DFT results

Compound & Symmetry & Case & Method & Remark & Result & experiment \\
\hline
Pb2SbVO6 & Amm2 & - & PBE & - & calculated smallest direct gap 1.611 eV & - \\
fcc elemental lead & - & at a pressure of 3 GPa & MEAM (force field) & - & volume 29 Å³/atom & Pb (Fm-3m) at ambient pressure: volume 30.33 Å³/atom (diffraction) \\
Hg5SSe4 & R3m & +1% uniaxial strain along [0001] & Stillinger-Weber (force field) & - & volume 28 Å³/atom & - \\
Ge2SnN4 & Pm & - & LDA & doubtful: it includes the strain energy of another functional's geometry & formation energy -0.2 eV/atom & - \\
Bi4Te3Se3 & - & 2D sheet & PBEsol & - & calculated band gap 0.8 eV & - \\
Rb2O6IBr & Cm & using the Cs2O6IBr cell parameters & PBEsol & - & lowest optical phonon at the zone centre (negative if imaginary) 39.59 cm⁻¹; mean electronic relative permittivity 3.080; long-wavelength refractive index (mean over directions) 1.755 & - \\
Li3VO4 & Pmn21 & +1.6% uniaxial strain along [010] & PBE & - & energy relative to the unstrained cell 0.637 meV/atom; uniaxial stress, positive in tension 1.391 GPa & - \\
KB2C6 & Amm2 & - & PBE & - & formation energy -0.1 eV/atom & - \\
GdTi2F11 & Ibam & - & PBE+U & - & magnetic moment 0.5 μB/atom & - \\
lead zirconate titanate 50/50 & P4/mmm & - & PBEsol & - & volume 13 Å³/atom & - \\
NbSnS4 & C2/m & (100)-plane biaxial strain: +0.8% & PBE+D3(BJ) & - & lattice constant a 12.80 Å; lattice constant b 3.541 Å; lattice constant c 6.497 Å; density 4.439 g/cm³; mean distance to the nearest neighbour 2.494 Å; shortest distance from S to its first shell of neighbours 2.462 Å & - \\
TiSiC2 & Cm & at a pressure of 2 GPa & PBE & - & hole mass (harmonic mean over directions) 0.846 m_e & - \\
IrRh & Pmm2 & - & PBE & - & volume 14 Å³/atom & - \\
La2VMoN4 & P-6m2 & (0001)-plane biaxial strain: +1% & PBEsol & - & lattice constant a 3.097 Å; lattice constant c 11.80 Å; density 8.149 g/cm³; mean distance to the nearest neighbour 2.220 Å; shortest distance from N to its first shell of neighbours 2.120 Å; longest distance from N to its first shell of neighbours 2.573 Å & - \\
NiZnTi2O6 & R3 & under uniaxial strain of -3% in the [1-100] direction & rigid-ion Morse (force field) & - & energy relative to the unstrained cell 8.182 meV/atom; uniaxial stress, positive in tension -8.561 GPa & - \\
CrO3 & Ama2 & - & PBE+D3(BJ) & - & lattice constant a 5.749 Å; lattice constant b 8.479 Å; lattice constant c 4.782 Å; density 2.850 g/cm³; mean distance to the nearest neighbour 1.626 Å; shortest distance from O to its first shell of neighbours 1.581 Å & a = 5.743, b = 8.557, c = 4.789 Å (diffraction, on the paper's own axes), density 2.74 g/cm³ \\
Pb3GeO4 & Cm & using the Sn3GeO4 cell parameters & rev-vdW-DF2 & - & mean distance to the nearest neighbour 2.150 Å; mean distance from the Pb site to its 4 nearest neighbours 2.373 Å & - \\
TaW3Se5Te3 & Pm & - & LDA & doubtful & density of states within about 0.4 eV of the Fermi level 0.289 states/eV per atom & - \\
EuAl4 & I4/mmm & - & r²SCAN & - & density of states within about 0.2 eV of the Fermi level 0.325 states/eV per atom; largest spin moment on one atom 6.504 μB & - \\
Fe2GaP & P2_1 & - & PET-OMat-S (machine-learned potential) & - & lowest optical phonon at the zone centre (negative if imaginary) 138.3 cm⁻¹ & - \\
TaCo3 & R-3m & at a pressure of 10 GPa & PBEsol & - & lattice constant a 5.032 Å; lattice constant c 18.30 Å; density 13.32 g/cm³; mean distance to the nearest neighbour 2.431 Å; shortest distance from Co to its first shell of neighbours 2.376 Å; longest distance from Co to its first shell of neighbours 2.656 Å & TaCo3 (α, Cu3Au type, Pm-3m) at ambient pressure: density 12.25 g/cm³ (X-ray density, metastable phase, X-ray diffraction); TaCo3 (R-3m) at ambient pressure: a = 5.186, c = 18.87 Å (diffraction) \\
niobium digermanide & Cmcm & - & PBEsol & - & density of states at the Fermi level 0.540 states/eV per atom & - \\
Sn6PbSi3 & Cm & under uniaxial strain of -1.5% in the [100] direction & SevenNet-l3i5 (machine-learned potential) & - & energy relative to the unstrained cell 1.029 meV/atom; uniaxial stress, positive in tension -0.689 GPa & - \\
Mg2GeSiN4 & I-4 & at 2.5 GPa & HSE06@PBE & - & calculated smallest direct gap 4.882 eV & - \\